According to DFT (r2SCAN), N$_3$Y$_2$Zr$_2$ (C2/m) has an energy of formation of -1.69 eV/atom. At the MACE-MPA-0 (machine-learned potential) level, In$_2$Ni$_2$Sr (C2/m) shows a shear modulus (Hill average) of 25.34 GPa, a Young's modulus (Hill average) of 63.74 GPa, a Poisson's ratio (Hill average) of 0.258, a longitudinal speed of sound in a polycrystal of 3.461 km/s, a transverse speed of sound in a polycrystal of 1.977 km/s and an elastic Debye temperature of 232.5 K. At the DFT (r2SCAN) level, Al$_6$Co$_4$NiRh (Imm2) (remark: doubtful: the average over energy may be far from the value at the Fermi level itself, and can even change the other way) shows a density of states within about 0.4 eV of the Fermi level of 0.341 states/eV per atom. According to optB88-vdW, a Bi$_{\mathrm{i}}^{0}$ center in Bi$_3$CuHf$_2$ (P$\bar{4}$m2) (24-atom supercell, referenced to the pure elements) (remark: doubtful: it includes the strain energy of another functional's geometry) has a defect formation energy of 1.52 eV. At the N12 level, a Hf$_{\mathrm{V}}$ center in indium orthovanadate-V (1 of 4 replaced) shows a theoretical gap between filled and empty levels of 0.492 eV. At the hybrid DFT (HSE06) level, an I$_{\mathrm{Se}}$ center (site 3 of 4) in a sheet of PtSSe (1 of 12 replaced) (remark: doubtful: it includes the strain energy of another functional's geometry) shows a substitution energy of 1.46 eV. According to DFT (r2SCAN), a v$_{\mathrm{Ge}}^{0}$ center in Cu$_5$GePt$_2$ (Pbam) (32-atom supercell, referenced to the pure elements) (remark: doubtful) has a defect formation energy of 1.01 eV. According to DFT-PBEsol, η-Mn3N2 (I4/mmm) has a density of states within about 0.4 eV of the Fermi level of 0.647 states/eV per atom and a largest spin moment on one atom of 2.435 μB. In the lab, it shows an ordered moment of 3.4 μB (for Mn, 11 K, neutron powder diffraction). At the DD-r2SCANH level, Sb substituting for P (site 2 of 2) in CaP (P-62m) (1 in 36) shows a theoretical widest gap near the Fermi level of 1.273 eV and a theoretical gap between filled and empty levels of 1.273 eV. At the DFT (r2SCAN) level, a v$_{\mathrm{Ba}}^{0}$ center (next to 2 S, 3 Se and 1 Te) in Ba$_6$SSe$_3$Te$_2$ (C2/m) (36 atoms/cell) shows a mean outward shift of the defect site's first shell of neighbours of 0.206 Å and a largest shift of a host atom of 0.304 Å. At the DFT (r2SCAN) level, Al$_3$Au$_2$HfPtTi$_2$ (Amm2) shows a volume of 16.9 Å³/atom. According to hybrid DFT (HSE06), a Bi$_{\mathrm{V}}$ center in CV$_2$ (P$\bar{3}$m1) (dopant: Bi, 8.33%) has a density of states within about 0.4 eV of the Fermi level of 0.320 states/eV per atom. At the DFT-PBEsol level, a v$_{\mathrm{Ga}}^{0}$ center in BiGaO$_3$ (P2$_1$/c) (40-atom supercell, referenced to the pure elements) shows a defect formation energy of 6.98 eV. At the OFR2 level, a Na$_{\mathrm{Sr}}$ center in Ga$_4$IrRh$_2$Sr (R$\bar{3}$m) (1 of 4 replaced) shows a density of states within about 0.4 eV of the Fermi level of 0.373 states/eV per atom. At the DFT (r2SCAN) level, the Sc$_2$Zn(100) surface (Pnma) (12.3 Å thick) shows a surface energy of 1.57 J/m2. According to DFT (r2SCAN), In6N3PAs2 (P31m) has a lattice constant a of 6.715 Å, a lattice constant c of 6.498 Å, a density of 5.968 g/cm³, a mean distance to the nearest neighbour of 2.291 Å and a mean distance from In to its nearest neighbour of 2.240 Å. According to hybrid DFT (HSE06), LaCu2InO4 (P-3m1) has a lattice constant a of 3.596 Å, a lattice constant c of 11.44 Å, a density of 5.763 g/cm³, a mean distance to the nearest neighbour of 1.944 Å and a shortest distance between two atoms of 1.814 Å. According to hybrid DFT (HSE06), Al substituting for Ga in SrGaSiH (P3m1) (1 in 9) (remark: doubtful: it includes the strain energy of another functional's geometry) has a substitution energy of -0.09 eV. According to DFT (r2SCAN), the AuNiTaTi(110) surface (P4mm) (9.0 Å thick) has a work function of 4.54 eV. According to hybrid DFT (HSE06), W substituting for Pt in PtMn (P4/mmm) (1 in 16) has a net spin moment of the cell of 0.001 μB. At the rev-vdW-DF2 level, the LaRhSn$_2$(001) surface (Cmcm) (4.6 Å thick) (remark: doubtful: it includes the strain energy of another functional's geometry) shows a surface energy of 0.91 J/m2. According to r2SCAN+SOC, La3Rh2CuIn3 (P-62m) has a volume of 23.1 Å³/atom. According to hybrid DFT (HSE06), Br substituting for I in Rb3OI (P63/mmc) (1 in 6) has a theoretical widest gap near the Fermi level of 2.059 eV and a theoretical gap between filled and empty levels of 2.059 eV. At the r2SCAN+D4 level, a neutral N interstitial in MgCu5 (R32) (24-atom cell, Mg-rich) (remark: doubtful: it includes the strain energy of another functional's geometry) shows a defect formation energy of 0.92 eV. According to DFT-PBEsol, Al$_3$Fe$_4$ (I4/mmm) has an elastic constant C13 of 124.5 GPa, an elastic constant C33 of 189.5 GPa, an elastic constant C44 of 118.7 GPa, a largest spin moment on one atom of 2.108 μB, a Poisson's ratio (Hill average) of 0.279 and a longitudinal speed of sound in a polycrystal of 6.152 km/s. At the PET-OMAD-S+D3(BJ) (machine-learned potential) level, GaIn$_5$Se$_6$ (Cm) shows a volume of 26.6 Å³/atom. At the SOGGA level, PbS$_3$SeSn$_3$ (Cm) (remark: doubtful: it includes the strain energy of another functional's geometry) shows an energy of mixing from PbSn3S4 and PbSn3Se4 in the Pm structure of 3.842 meV/atom. According to HSE12s, O$_8$Si$_3$Zn$_2$ (C2/m) has a theoretical widest gap near the Fermi level of 5.340 eV and a theoretical gap between filled and empty levels of 5.340 eV. According to DFT-PBEsol, the AsCuGeZr(100) surface (P4/nmm) (7.4 Å thick) has a density of states within about 0.2 eV of the Fermi level of 0.562 states/eV per atom. At the HISS level, stannite copper cobalt germanium sulfide (remark: not the ground state) shows a theoretical widest gap near the Fermi level of 2.177 eV, a theoretical gap between filled and empty levels of 2.177 eV and a largest spin moment on one atom of 2.628 μB. According to HSEsol, a two-dimensional crystal of ITeV (P2$_1$/m) (2 ML) has an electron affinity of 4.59 eV. At the DD-r2SCANH level, HfTi2GeO8 (Cm) shows a theoretical widest gap near the Fermi level of 5.021 eV and a theoretical gap between filled and empty levels of 5.021 eV.